Simulation summary

[HSE06] Au6Ga (space group R-3): calculated E_g = 0.00 eV
[rVV10] C10H16N4O4 (space group P21/c), at 2 GPa: atomic volume = 8.5 A^3/atom; vs experiment: C10H16N4O4 (P21/c) at ambient pressure: volume = 9.21 Å³/atom (150 K, diffraction)
[HSE06] β-PbO2, +2% biaxial strain in the (001) plane: calculated E_g = 0.30 eV; vs experiment: unstrained PbO2 (β, P42/mnm): optical gap = 1.7 eV
[HSEsol] CsHgN3O6 (space group R3), -1.5% biaxial strain in the (0001) plane: calculated direct band gap = 3.574 eV
[PET-OMat-S (machine-learned potential)] IrCuAl6 (space group P-6m2): elastic modulus C44 = 26.88 GPa, polycrystalline Poisson's ratio ν (Hill average) = 0.430
[PET-OMAD-S (machine-learned potential)] double perovskite Ba2YNbO6, +1.6% biaxial strain in the (001) plane: atomic volume = 15.3 A^3/atom; vs experiment: unstrained Ba2YNbO6 (Fm-3m): volume = 14.99 Å³/atom (diffraction)
[PET-MAD-S 1.6 (machine-learned potential)] Sr5LaN4 (space group C2/m), -0.5% biaxial strain in the (100) plane: atomic volume = 23.6 A^3/atom
[r²SCAN] Co6Sn5Al (space group Cmmm), no spin: atomic volume = 14.3 A^3/atom
[PBEsol] CeFeGe2 (space group Cmcm), on the lattice of CeFeSi2: DOS within ~0.2 eV of E_F = 1.139 states/eV per atom
[HSE06] Rh8Ag (space group I4/mmm), on the lattice of Pt8Ag: calculated E_g = 0.00 eV
[BEEF-vdW] SrMg2Pd (space group Cmcm): atomic volume = 25.9 A^3/atom
[WC] L12 VPd3, spins up-up-down-down: DOS within ~0.4 eV of E_F = 1.196 states/eV per atom, maximum site-projected spin moment = 1.164 μ_B, relative energy (FM start = 0) = 85.31 meV per V atom